Simulation summary

When the Co-Ni compound CoNi$_7$ in Fm$\bar{3}$m is calculated with PBEsol, the atomic volume is 10 A^3/atom. When F6 Ge1 Sr1 in Fm$\bar{3}$m is calculated with PET-MAD-S 1.6 (machine-learned potential), the atomic volume is 19 A^3/atom. When Al4 As3 In1 P2 in Imm2 is calculated with r2SCAN, the atomic volume is 23 A^3/atom. We ran PBEsol on Ag1 Au2 Cd2 Mg1 Y3 in Amm2 and found that its atomic volume is 22 A^3/atom. When TiNi4 in I4/m is calculated with LDA, the atomic volume is 11 A^3/atom. When PbHg3Se4 in I-42m is calculated with r2SCAN, the atomic volume is 32 A^3/atom. When HfCrRuAl in F-43m is calculated with MACE-MPA-0 (machine-learned potential), the atomic volume is 15 A^3/atom. We ran r2SCAN+rVV10 on Ta2MoCrN4 in P-6m2 and found that its atomic volume is 10 A^3/atom. We ran PET-OMat-S (machine-learned potential) on the tantalum nickel phosphide TaNiP in Pnma and found that its atomic volume is 13 A^3/atom. When the barium nickel hydride Ba$_2$NiH$_4$ in I4/mmm is calculated with PET-OMat-S (machine-learned potential), the atomic volume is 18 A^3/atom. When the Pd-Rh-Ru compound PdRhRu$_{12}$ in P2/m is calculated with MACE-MPA-0 (machine-learned potential), the atomic volume is 14 A^3/atom. When As1 Bi3 Se3 in P2$_1$/m is calculated with HSE06, the atomic volume is 31 A^3/atom. We ran r2SCAN on Na2O in P-3m1 and found that its atomic volume is 18 A^3/atom. As measured, Na2O (Fm-3m) has a volume of 14.25 Å³/atom (diffraction). When Cd3SeTe2 in Cc is calculated with MACE-MPA-0+D3(BJ) (machine-learned potential), the atomic volume is 33 A^3/atom. When the calcium magnesium sulfide Ca$_5$MgS$_6$ in C2/m is calculated with PBEsol, the atomic volume is 22 A^3/atom. When the barium indium gallium oxide Ba$_2$InGaO$_5$ in Ima2 is calculated with MACE-MPA-0 (machine-learned potential), the atomic volume is 16 A^3/atom. When the calcium bismuth oxide CaBi$_2$O$_4$ in C2/m is calculated with r2SCAN, the atomic volume is 17 A^3/atom. We ran HSE06 on the Ti-Al-Ga compound Ti$_8$AlGa$_5$ in C2/m and found that its atomic volume is 16 A^3/atom. We ran HSE06+D3 on S3 Se3 Ti1 Zr2 in R3 and found that its atomic volume is 23 A^3/atom. We ran r2SCAN on Y6NiSiGe in P-6 and found that its atomic volume is 25 A^3/atom. When the Rh-Ni-Sn compound Rh$_4$Ni$_3$Sn in I4/mmm is calculated with PBEsol, the atomic volume is 13 A^3/atom. We ran PBEsol on As1 P5 Sb2 Sn4 Zn4 in P1 and found that its atomic volume is 25 A^3/atom. We ran PBEsol on Ba2ScTaO6 in P4/mmm and found that its atomic volume is 14 A^3/atom. When MgScRhPt in P-42m is calculated with PBEsol, the atomic volume is 16 A^3/atom.